{"formula": "Na₄Nb₃SbO₁₂", "sg": "R-3", "xc": "a symmetry test for piezoelectricity", "(e31,f²/ε)_max [GPa]": 0.0, "hydrostatic piezoelectric coefficient d_h [pC/N]": 0.0, "maximum shear piezoelectric coefficient [pC/N]": 0.0, "largest squared coupling factor of the thickness-shear mode [%]": 0.0}
{"formula": "TlSb", "sg": "Pm-3m", "xc": "r²SCAN+rVV10", "mean atomic volume [Å3/atom]": 28, "expt.": "volume = 28.76 Å³/atom (diffraction)"}
{"formula": "KSrPSe₃S", "sg": "Pnma", "xc": "r²SCAN+rVV10", "magnetization M [μB/atom]": 0.0}
{"formula": "KPt₃(CN)₇", "sg": "C2", "xc": "an optimally tuned hybrid with spin-orbit coupling", "calculated band gap E_g [eV]": 5.3}